Sc4P3 in I-43d by DFT-r2SCAN → mean atomic volume 18 Å3/atom
Pt2Hg3 in R-3c, no. 167 by DFT-r2SCAN → mean atomic volume 20 Å3/atom
GaVO4 in P-1, no. 2 by DFT-HSE06 → mean atomic volume 13 Å3/atom
CsRh3O6 in C2/m by DFT-r2SCAN → mean atomic volume 17 Å3/atom
SrNi2In3 in P6/mmm, no. 191 by DFT-r2SCAN → mean atomic volume 21 Å3/atom
Nd2MgNiO6 in P21/c, no. 14 by DFT-r2SCAN → mean atomic volume 11 Å3/atom
CoTiTaO6 in P42nm, no. 102 by r2SCAN+U → mean atomic volume 10 Å3/atom
Mg2OTe in P4/nmm by DFT-r2SCAN → mean atomic volume 18 Å3/atom
LaRuIrSi2 in I-4m2 by DFT-r2SCAN → mean atomic volume 18 Å3/atom
Al2GeS4 in P31m, no. 157 by HSE06+D3 → mean atomic volume 21 Å3/atom
KSc3Ta2W2O16 in P2/c, no. 13 by DFT-r2SCAN → mean atomic volume 12 Å3/atom
NaPaO3 in P4/nmm, no. 129 by r2SCAN+rVV10 → mean atomic volume 12 Å3/atom
Ca3ZnO in Pm-3m, no. 221 by DFT-PBEsol → mean atomic volume 22 Å3/atom
Y2ThO4ClF in P-3m1, no. 164 by r2SCAN+rVV10 → mean atomic volume 16 Å3/atom
GdCuGaGe24Si32P5 in P1 by DFT-r2SCAN → mean atomic volume 21 Å3/atom
Pr3Tm2Ru2 in C2/c, no. 15 by DFT-r2SCAN → mean atomic volume 27 Å3/atom
ordered Sc0.125Al0.875N in Cm, no. 8 by DFT-r2SCAN → mean atomic volume 11 Å3/atom
Ru5Si in P-62m, no. 189 by DFT-r2SCAN → mean atomic volume 13 Å3/atom
Ca2CuO2Br in R-3m, no. 166 by DFT-HSE06 → mean atomic volume 19 Å3/atom
CuAu3Al2 in Pmc21, no. 26 by DFT-r2SCAN → mean atomic volume 15 Å3/atom
CaBiNiTaO6 in Pc by DFT-HSE06 → mean atomic volume 12 Å3/atom
TmHfN2 in R-3m, no. 166 by DFT-r2SCAN → mean atomic volume 12 Å3/atom
Y2Al25N27 in Imm2, no. 44 by DFT-r2SCAN → mean atomic volume 11 Å3/atom
Fe2Au3B in P21/m, no. 11 by DFT-r2SCAN → mean atomic volume 14 Å3/atom
Lu6Bi9MgTe24 in R3m, no. 160 by r2SCAN+rVV10 → mean atomic volume 34 Å3/atom
SrPd4O5 in I4/m, no. 87 by DFT-PBEsol → mean atomic volume 12 Å3/atom
Ta3Rh2PtAl2Sb in I-4m2, no. 119 by r2SCANh → mean atomic volume 18 Å3/atom
SrGe2B2O8 in Pnma, no. 62 by DFT-r2SCAN → mean atomic volume 12 Å3/atom; vs measured: volume 11.79 Å³/atom (293 K, diffraction)
La3AgSb2Te2 in I212121 by r2SCAN+rVV10 → mean atomic volume 31 Å3/atom
Cs2Hg in P-3m1, no. 164 by DFT-r2SCAN → mean atomic volume 75 Å3/atom
Rb3La4BiTiTa4O21 in P21/m by DFT-PBEsol → mean atomic volume 16 Å3/atom
Ba8Sr7Ca8EuMo8O48 in P1, no. 1 by HSEsol → mean atomic volume 14 Å3/atom